Calculated properties

Formula, Symmetry, System, Method, Remark, Result, measured
orthorhombic Na2SICl3Br2, Fmm2, -, MACE-MPA-0+D3(BJ) (machine-learned potential), doubtful: it relaxed to a cell whose proportions differ from the given one's by over 8%, minimum optical phonon frequency ω_min at the Γ point (imaginary modes negative) -50.04 cm⁻¹, -
N3SO2F, Cc, at 1.5 GPa, HSE06+D3(BJ), -, calculated smallest direct gap 6.291 eV, -
tetragonal AlAgSiSe4, I-4, -2% uniaxial strain along [001], r²SCAN, -, cell parameter a 5.872 angstrom; cell length c 10.02 angstrom; ρ 4.601 g/cm3; mean distance to the closest neighbouring atom 2.360 angstrom; shortest Si–neighbor distance in the first coordination shell 2.288 angstrom; first-shell Si bond distance (max.) 2.288 angstrom, -
Mo2RuNi, Pmm2, -, LDA, -, density of states within about 0.2 eV of the Fermi energy 1.027 states/eV per atom; average Fermi velocity 3.453 10⁵ m/s, -
rhombohedral Ca2AsPS6, R3, "+1% biaxial strain in the (0001) plane, other dimensions held", r²SCAN+D3(BJ), -, elastic strain energy 1.397 meV per atom; mean biaxial stress (tension positive) 0.919 GPa, -
trigonal B3P2Sb, P3m1, -, revTPSS, -, V/N 13.7 A^3/atom, -
rhombohedral ScSbNi2O6, R3, -, EV93, not the ground state, highest spin moment of any atom 1.607 μB, "ordered moment = 1.72 μB (for Ni, 4 K, neutron powder diffraction)"
tetragonal AlTaC2, P4/mmm, -, HSE, -, heat of formation -0.19 eV atom⁻¹, -